DFT results

Formula; Symmetry; System; Method; Remark; Volume [Å³/atom]; experiment
orthorhombic PtSi; Pnma; +1.5% isotropic strain within the (100) plane; SevenNet-l3i5 (machine-learned potential); -; 15.6; unstrained PtSi (Pnma): volume = 14.79 Å³/atom (diffraction)
CuRhW2; I4/mmm; -; vdW-DF-cx; -; 14.1; -
KNCO; R3m; -; DFT-PBEsol; -; 19.7; -
Al3Ni; Pmmm; -; PET-OMAD-S (machine-learned potential); -; 13.8; -
zinc-blende CdSe; F-43m; +1.2% biaxial strain in the (110) plane; DFT-PBEsol; -; 28.6; unstrained CdSe (P63mc): volume = 28.05 Å³/atom (diffraction)
SnIn2Rh2; P-3m1; -1.5% isotropic strain within the (0001) plane; HSEsol; -; 18.1; -
trigonal Se; -; +2% [0001] uniaxial strain; r2SCAN+D3(BJ); -; 26.9; unstrained Se (P3121): volume = 27.26 Å³/atom (diffraction)
BaMgS2O8; R-3; -; DFT (LDA); -; 11.8; -
TaRhPtMn; I-4m2; -; DFT-PBEsol; -; 14.4; -
SnGeSi6; P-42m; -1.2% isotropic strain within the (001) plane; PET-OMAD-S (machine-learned potential); -; 21.6; -
VNbB8; C2/m; -; hybrid DFT (HSE06); -; 8.4; -
MgSb4O8; P-1; -; DFT-PBEsol; -; 14.3; -
AgCsPo; P4/nmm; +3% isotropic strain within the (001) plane; DFT (LDA); -; 36.6; -
ScZnIn; F-43m; -; MS-PBEl; -; 21.5; -
MoP; P-6m2; -; DFT-PBEsol; -; 14.1; volume = 14.35 Å³/atom (diffraction)
Li2La2Mg2Si3Ge; C2; -; PET-MAD-S 1.6 (machine-learned potential); -; 21.0; -
MgZnSe2; R-3m; -2.4% biaxial strain in the (10-10) plane; DFT (LDA); -; 18.5; -
Li7Ni; Fm-3m; -; DFT (r2SCAN); -; 16.3; -
Mg4KAs3; R-3m; -; DFT (r2SCAN); -; 25.1; -
Ga3Ni3Ir3Mg2Li; Imm2; -; hybrid DFT (HSE06); -; 13.0; -
InZn2Y3; P4/mmm; -; PET-OMat-S (machine-learned potential); -; 24.1; -
MgHgTe2; P-4m2; -; PET-OMat-S+D3(BJ) (machine-learned potential); -; 34.0; -
MoWTaHf; Pm; -; DFT (LDA); -; 16.7; -
RuLaBa2O6; P-1; under 8 GPa pressure; DFT (r2SCAN); not the ground state; 14.9; RuLaBa2O6 (P-1) at ambient pressure: volume = 15.59 Å³/atom (diffraction)